Computed values

According to PET-OMat-S (machine-learned potential), Zr4Nb3 [I4/mmm] (on the lattice of Ta4Nb3) (remark: without LO-TO splitting) has a highest-frequency Γ mode without LO–TO splitting of 208 cm^-1.
According to r2SCAN+rVV10+SOC, monoclinic CdGe2Cl6 [C2/m] has a ΔHf of -1.07 eV per atom.
At the SevenNet-0+D3(BJ) (machine-learned potential) level, hexagonal ordered Si0.5Sn0.5 [P-6m2] (at 1 GPa) shows a cell volume per atom of 26.4 A^3/atom.
According to DD-r2SCANH, triclinic H3F2 [P1] (at 4.5 GPa) has a calculated band gap Eg of 14.76 eV.
At the MACE-MPA-0 (machine-learned potential) level, hexagonal TlAgS [P-6m2] shows a GH of 7.64 GPa, a VRH Young's modulus of 21.48 GPa, a VRH Poisson's ratio of 0.406, a longitudinal acoustic velocity (polycrystalline average) of 2.557 km/s, an aggregate shear-wave velocity VS of 1.016 km/s and a Debye temperature ΘD from the average sound velocity of 116.1 K.
According to DD-r2SCANH, 4H-SnS2 (biaxial ε∥ = +1%, (0001) plane) has a calculated band gap Eg of 2.24 eV. In experiments on unstrained SnS2 (4-layer polytype, P63mc), the band gap is 2.22 eV (optical absorption).
According to LDA, CsRb3Sb2F10 [Amm2] (remark: doubtful) has a hole conductivity effective mass (directional harmonic mean) of 7.434 m_0.
According to PBEsol, trigonal ordered Ba0.5Sr0.5CaOTe [P3m1] (biaxial ε∥ = +3.6%, (0001) plane) (remark: without LO-TO splitting) has a highest-frequency Γ mode without LO–TO splitting of 548 cm^-1.
At the HSE06 level, monoclinic Cd2SnCs2Te4 [C2/m] shows a calculated direct gap Eg,dir of 1.822 eV, a hole conductivity effective mass (directional harmonic mean) of 0.794 m_0, a GH of 11.28 GPa, a VRH Young's modulus of 28.33 GPa, a VRH Poisson's ratio of 0.256 and a longitudinal acoustic velocity (polycrystalline average) of 2.547 km/s.
According to AM05, tetragonal ordered In0.25Al0.75P0.5Sb0.5 [P-4m2] has a hole conductivity effective mass (directional harmonic mean) of 0.203 m_0.
According to r2SCAN+SOC, tetragonal PtIrW2 [P4/mmm] has a calculated band gap Eg of 0.00 eV.
At the r2SCAN level, trigonal InAl5As6 [P-31m] (uniaxially strained by -3% along [1-100], zero transverse strain) shows a calculated band gap Eg of 0.00 eV.